Simulation summary

NbAg3 [P4/nmm]
functional: HSE06 hybrid DFT
remark: without LO-TO splitting
top zone-centre optical mode: 220 cm-1

ZrNi4Ga [F-43m, No. 216]
functional: DFT (PBEsol)
remark: without LO-TO splitting
top zone-centre optical mode: 391 cm-1

KLiCdTe2 [I-4m2]
functional: DFT (PBEsol)
remark: without LO-TO splitting
top zone-centre optical mode: 284 cm-1

RbLiZrF6 [P312, No. 149]
functional: DFT (PBEsol)
remark: without LO-TO splitting
top zone-centre optical mode: 568 cm-1

Sc3As2S [P-3m1, No. 164]
functional: DFT (PBEsol)
remark: without LO-TO splitting
top zone-centre optical mode: 305 cm-1

rutile IrO2
functional: r2SCAN meta-GGA
remark: without LO-TO splitting
top zone-centre optical mode: 755 cm-1
measured: highest zone-centre phonon 752 cm⁻¹ (rutile, Raman scattering)

laitakarite (Bi4Se3) [R-3m], -4.5% uniaxial strain along [1-100], other dimensions held
functional: r2SCAN+D3(BJ)
remark: without LO-TO splitting
top zone-centre optical mode: 176 cm-1

Cd2SnS2Se [P3m1, No. 156]
functional: DFT-LDA
remark: without LO-TO splitting
top zone-centre optical mode: 240 cm-1

LaHgHfBi3 [P2_1/m, No. 11]
functional: MACE-MPA-0 (machine-learned potential)
remark: without LO-TO splitting
top zone-centre optical mode: 120 cm-1

Nb3Mo5 [Cmmm, No. 65]
functional: DFT (PBEsol)
remark: without LO-TO splitting
top zone-centre optical mode: 264 cm-1

Al3B4N7 [R3m, No. 160], under 2.5 GPa pressure
functional: DFT (PBEsol)
remark: without LO-TO splitting
top zone-centre optical mode: 1231 cm-1

HgZn4Te5 [I-4m2, No. 119], sheared by +3.6% between the [100] and [001] axes
functional: HSE06 hybrid DFT
remark: without LO-TO splitting
top zone-centre optical mode: 195 cm-1

VAgZn2 [P4/mmm]
functional: DFT (PBEsol)
remark: without LO-TO splitting
top zone-centre optical mode: 246 cm-1

SrCuZnGa [R3m, No. 160]
functional: PET-OMat-S (machine-learned potential)
remark: without LO-TO splitting
top zone-centre optical mode: 198 cm-1

K2RbScI6 [R3, No. 146], in the unit cell of K2RbYI6
functional: SevenNet-l3i5 (machine-learned potential)
remark: without LO-TO splitting
top zone-centre optical mode: 178 cm-1

Pd5AlGe [P4/mmm]
functional: MACE-MPA-0 (machine-learned potential)
remark: without LO-TO splitting
top zone-centre optical mode: 232 cm-1